First-principles data

[RPA@r2SCAN] tetragonal HfTiGe (P4/nmm): formation energy = -0.69 eV/atom
[DFT-r2SCAN] Zr6Al2BC (Fm-3m), 1 + 1 superlattice: formation energy = -0.54 eV/atom
[r2SCAN+D3(BJ)] rhombohedral vanadium diselenide (R3m): formation energy = -0.83 eV/atom
[AM05] Ba2CuAs (Fm-3m) (remark: doubtful: it includes the strain energy of another functional's geometry): formation energy = -0.53 eV/atom
[SevenNet-l3i5 (machine-learned potential)] monoclinic La2TeSO2 (C2/m), superlattice with 4/4 periodicity: formation energy = -2.54 eV/atom
[MACE-MPA-0 (machine-learned potential)] trigonal PdPt2NiSiGe (P3m1), superlattice with 4/4 periodicity: formation energy = -0.46 eV/atom
[DFT-r2SCAN] orthorhombic TiCu5 (Cmmm): formation energy = 0.01 eV/atom
[DFT-r2SCAN] PtCu3 (Pm-3m): formation energy = -0.16 eV/atom [observed: formation enthalpy = -43.2 kJ/mol, or -0.112 eV per atom]
[DFT-r2SCAN] rhombohedral PtAuAg2 (R-3m), superlattice with 2/2 periodicity: formation energy = -0.06 eV/atom
[SevenNet-0 (machine-learned potential)] orthorhombic Hf2Zr2C3S (Cmm2), superlattice with 2/2 periodicity: formation energy = -1.12 eV/atom
[DFT-HSE06] monoclinic Rb2K2ZnCdPbSn (Cm), superlattice with 2/2 periodicity: formation energy = -0.19 eV/atom
[PET-OMat-S (machine-learned potential)] orthorhombic cobalt monoboride (Pnma): formation energy = -0.38 eV/atom
[DFT-HSE06] monoclinic Ti4GaCuZn6 (P2/m), superlattice with 1/1 periodicity: formation energy = -0.26 eV/atom
[TM] Ti10VCr (P-62m), 1 + 1 superlattice (remark: doubtful: it includes the strain energy of another functional's geometry): formation energy = 0.12 eV/atom
[DFT-r2SCAN] orthorhombic YLuGe2 (Pmma), superlattice with 1/1 periodicity: formation energy = -0.93 eV/atom
[DFT-HSE06] CsKCAs2 (C2/m), 2 + 2 superlattice: formation energy = -0.01 eV/atom
[DFT-r2SCAN] VCrN (P31m), 1 + 1 superlattice: formation energy = -0.66 eV/atom
[DFT-r2SCAN] rhombohedral CoPdMnNi (R3m), superlattice with 1/1 periodicity (remark: doubtful): formation energy = 0.00 eV/atom
[SevenNet-0 (machine-learned potential)] Cr3Mo3Ge2 (R32), 1 + 1 superlattice: formation energy = -0.19 eV/atom
[DFT-r2SCAN] ZnSiO3 (R3c): formation energy = -2.30 eV/atom [observed: ZnSiO3 (phase not stated): formation enthalpy = -1260 kJ/mol (298 K)]
[DFT-r2SCAN] orthorhombic Mn2FeNi (Cmmm) (remark: doubtful: it includes the strain energy of another functional's geometry): formation energy = 0.37 eV/atom
[PET-MAD-S 1.6 (machine-learned potential)] monoclinic BaLaCuS3 (P21/m): formation energy = -2.00 eV/atom
[PET-OMat-S (machine-learned potential)] monoclinic CoIrNiPtCu6 (Pm), superlattice with 1/1 periodicity: formation energy = 0.00 eV/atom
[r2SCAN+SOC] monoclinic MgHfNbC (P2/c), superlattice with 2/2 periodicity: formation energy = -0.46 eV/atom
[LAK] tetragonal Hf4CN2 (I-4m2) (remark: doubtful: it includes the strain energy of another functional's geometry): formation energy = -1.33 eV/atom
[DFT-PBEsol] BaSrEuBi2 (P2/m), 1 + 1 superlattice: formation energy = -0.87 eV/atom
[r2SCAN+D3(BJ)] Mg2Ga2S5, two-dimensional (2D) nanosheet: formation energy = -1.27 eV/atom
[DFT-r2SCAN] rock-salt ScN (Fm-3m): formation energy = -2.22 eV/atom [observed: formation enthalpy = -313.8 kJ/mol, or -1.626 eV/atom (cubic, 298 K)]
[DFT-PBEsol] rhombohedral CdHgSeS (R3m), superlattice with 1/1 periodicity: formation energy = -0.28 eV/atom
[PET-OMat-S (machine-learned potential)] orthorhombic TaWRh4Ni2 (Amm2), superlattice with 3/3 periodicity: formation energy = -0.37 eV/atom
[DFT-HSE06] C15 NbCo2 (remark: doubtful: it includes the strain energy of another functional's geometry): formation energy = 0.39 eV/atom [observed: formation enthalpy = -13.7 kcal/mol (298 K)]
[DFT-r2SCAN] hexagonal YAgO2 (P63/mmc): formation energy = -2.54 eV/atom